ZrS2O6 (space group P-3m1, no. 164)
functional: DD-RSH-CAM
computed bandgap: 6.68 eV

Sn2Fe (space group Fddd, no. 70), spins alternating (010) planes
functional: HSE06
computed bandgap: 0.00 eV

CoPdSi4 (space group R-3m)
functional: HSE06
computed bandgap: 0.00 eV

GeS (space group Imma, no. 74), at 1.5 GPa
functional: HSE06+D3(BJ)
computed bandgap: 0.82 eV
lab value: GeS (orthorhombic layered alpha-GeS, Pnma) at ambient pressure: band gap 1.69 eV (0 K, optical absorption)

HgAg2SiSeTe3 (space group Cm, no. 8), Cm order with 50% unlike pairs
functional: LDA
computed bandgap: 0.00 eV

Rh2CrGe (space group I4/mmm, no. 139)
functional: PBEsol
computed bandgap: 0.00 eV

MnHgSSe (space group Cm, no. 8), on the lattice of HgZnSSe
functional: r²SCAN
computed bandgap: 0.23 eV

InSn4AuSb4 (space group P2, no. 3), -1.5% uniaxial strain along [001]
functional: r²SCAN
computed bandgap: 0.00 eV

CuNiO2 (space group I4122), +3% biaxial strain in the (100) plane, other dimensions held
functional: PBEsol+DMFT
computed bandgap: 2.17 eV
lab value: CuNiO2 (phase not stated): band gap 2.4 eV (sol-gel film on p-Si)

Zn4SeSTe2 (space group Fmm2)
functional: EV93
computed bandgap: 1.55 eV

MnP-type MoAs, +0.75% uniaxial strain along [010]
functional: PBEsol
computed bandgap: 0.00 eV

Fe3LaSr2O9 (space group P-3m1, no. 164), +1% biaxial strain in the (0001) plane
functional: r²SCAN
computed bandgap: 0.00 eV

In3GaP4 (space group I-42m)
functional: HSE06
computed bandgap: 1.64 eV
lab value: In0.75Ga0.25P (P63mc): band gap 1.6 eV (nanostructure, 10 K, photoluminescence assigned to band-to-band emission)

Au2AsSe (space group R-3m), on the lattice of Au2SbSe
functional: r²SCAN
computed bandgap: 0.00 eV

Ce3Ni2B2N3 (space group I4/mmm), +1% biaxial strain in the (001) plane
functional: r²SCAN
computed bandgap: 0.00 eV

Au4Ni3 (space group I4/mmm, no. 139), -2.4% uniaxial strain along [100]
functional: r²SCAN
computed bandgap: 0.00 eV

SbIn3Se6 (space group P2_1/m, no. 11), on the lattice of SbIn3S6
functional: PBEsol
computed bandgap: 0.67 eV

Pb3CdTe4 (space group R-3m), +2.4% biaxial strain in the (0001) plane, other dimensions held
functional: PBEsol
computed bandgap: 0.45 eV

C8H12N4 (space group P-1, no. 2), +1.2% uniaxial strain along [001]
functional: HSE06+D3
computed bandgap: 4.82 eV

simple cubic BiBaO3, at 4 GPa
functional: HSE06
computed bandgap: 0.00 eV

Si4CSn3 (space group Pmm2, no. 25), -1% biaxial strain in the (001) plane
functional: HSE06
computed bandgap: 0.00 eV

Cu2Ag2EuSrGe4 (space group C222, no. 21)
functional: HSEsol
computed bandgap: 0.00 eV

Ge2H12B2N2 (space group P2_1/c, no. 14), at 3 GPa
functional: GW (G0W0@PBEsol)
computed bandgap: 5.35 eV

C5H14ClN3 (space group P2_1/c, no. 14), at 2 GPa
functional: HSE06+D3
computed bandgap: 5.86 eV